Simulation summary

Q: What does HSE06 give for the (101) surface plane of BaCo2N2 (space group I4/mcm) (5.0 Å thin film) (remark: doubtful)?
A: The density of electronic states g(E) within roughly 0.2 eV on either side of the Fermi level is 0.352 states/eV per atom.

Q: What does HSE12s give for a thin film exposing the (110) face of Ag3Cu (slab thickness ca. 8 Å, Miller indices {100} in the underlying cubic lattice, Au substitution at the outermost Ag positions)?
A: The E_vac − EF is 4.57 eV.

Q: What does r2SCAN give for lead replacing indium (PbIn) (16-fold site) in In6Al7 (space group R-3m) (1 in every 24 substituted) (remark: doubtful)?
A: The a is 5.628 angstrom and the lattice parameter c is 29.91 angstrom.

Task: estimate the vdW-DF-cx result for a neutral vacancy on the tantalum sublattice (VTa) in TaSi3C4 (space group Amm2) (32-atom host supercell, chemical potentials taken from the elemental phases) (remark: doubtful: it includes the strain energy of another functional's geometry).
Answer: E_f 2.80 eV

Q: What does HSE06 give for CdBe2SeS2 (space group Cc)?
A: The average volume per atom is 18.3 Å^3/atom.

Q: What does r2SCAN give for the (100) surface plane of Zr4NiCu (space group I422) (9.8 Å thin film)?
A: The E_surf is 1.91 J/m².

Task: estimate the HSE06 result for Sc4Pd2Al (space group R-3m) (remark: doubtful: it includes the strain energy of another functional's geometry).
Answer: formation energy from the elements -0.71 eV per atom

Q: What does HSEsol give for GdOs2Si2 (space group I4/mmm)?
A: The density of electronic states g(E) within roughly 0.4 eV on either side of the Fermi level is 0.378 states/eV per atom, the DOS spin polarization near EF is -3.63 % and the maximum local spin moment is 7.139 μB.

Task: estimate the r²SCAN+D3(BJ)-ATM result for a neutral Cl vacancy (next to 1 Cs, 3 K and 2 Rb) in CsRbK2Cl4 (space group P2/m) (32-atom cell, from the pure elements).
Answer: E_f 4.94 eV

Task: estimate the r2SCAN result for HfFePtAl (space group F-43m).
Answer: a 6.238 angstrom

Q: What does HSE06 give for the (100) surface plane of Sc5NO5 (space group C2/m) (14.0 Å thin film)?
A: The density of electronic states g(E) within roughly 0.2 eV on either side of the Fermi level is 0.201 states/eV per atom.

Task: estimate the r2SCAN result for strontium replacing potassium (SrK) in K2CoS2 (space group Ibam) (1 in every 12 substituted) (remark: not the ground state).
Answer: computed max. energy gap near EF 0.520 eV and computed energy separation between the highest filled and lowest empty states 0.520 eV

Task: estimate the HSE06 result for titanium replacing scandium (TiSc) (14-fold site) in Mg4Sc3Ag (space group P4/mmm) (1 in every 12 substituted).
Answer: DOS spin polarization near EF 7.79 %, net spin magnetic moment per cell 2.019 μB and maximum local spin moment 1.820 μB

Task: estimate the r2SCAN result for MoP (space group Pnma).
Answer: average volume per atom 14.5 Å^3/atom
In experiments on MoP (P-6m2), the volume is 14.35 Å³/atom (diffraction).

Task: estimate the HSE06 result for a neutral vacancy on the platinum sublattice (VPt) (next to 6 In, 4 Pd and 2 Pt) in PtPdIn (space group C2/m) (36-atom host supercell).
Answer: density of electronic states g(E) within roughly 0.4 eV on either side of the Fermi level 0.274 states/eV per atom

Task: estimate the r2SCAN result for the (010) surface of Cd3ZnSe3Te (space group Cm) (10.7 Å film).
Answer: computed smallest valence-to-conduction band gap at the same k-point 1.850 eV